Computed values

Cu2CoO3 (Pmmn); r²SCAN; lattice constant a 3.904 Å; lattice constant b 9.646 Å; lattice constant c 3.242 Å; density 6.367 g/cm³; mean distance to the nearest neighbour 1.952 Å; vs expt.: a = 3.98, b = 9.409, c = 3.198 Å (diffraction, on the paper's own axes)
W<sub>2</sub>RuAl<sub>3</sub> (No. 166); OFR2; calculated band gap 0.00 eV
ordered HfS<sub>0.8</sub>Se<sub>1.2</sub> (No. 12); r2SCAN+D3(BJ); lattice constant a 13.80 Å; lattice constant b 3.695 Å; lattice constant c 14.13 Å; density 6.895 g/cm³; mean distance to the nearest neighbour 2.580 Å; β of the conventional cell 92.41 °
MnMoAs<sub>2</sub> (No. 31), up-up-down-down antiferromagnetic order; r²SCAN (remark: doubtful); energy relative to the parallel start 225.6 meV per Mn atom
zircon-type ScVO<sub>4</sub> (No. 141), -3.6% strain applied along the [001] axis; PBEsol; volume 11.5 Å³/atom; vs expt.: unstrained ScVO4 (I41/amd): volume = 11.72 Å³/atom (diffraction)
ε-Fe<sub>3</sub>Ge; HSE06; volume 13.2 Å³/atom; vs expt.: volume = 12.21 Å³/atom (diffraction)
Mg<sub>3</sub>HfTi<sub>2</sub>Ag<sub>6</sub> (No. 65), -1% strain applied along the [100] axis; HSE06; net magnetic moment 0.27 μB/atom
PdTi<sub>2</sub>Te<sub>4</sub> (No. 12); r²SCAN; formation energy -0.73 eV/atom
C<sub>32</sub>H<sub>30</sub>O<sub>8</sub>S<sub>2</sub> (No. 2), at a pressure of 1.5 GPa; HSE06+D3(BJ); calculated smallest direct gap 1.191 eV; hole mass (harmonic mean over directions) 6.044 m_e
CuGeF<sub>4</sub> (No. 15), at a pressure of 3 GPa; HSE06; largest spin moment on one atom 0.825 μB
HgGaBr<sub>4</sub> (No. 2), biaxial ε<sub>∥</sub> = +4.5%, (001) plane; HSE06+D3; volume 36.0 Å³/atom
CuInSTe (No. 160); r²SCAN; volume 25.9 Å³/atom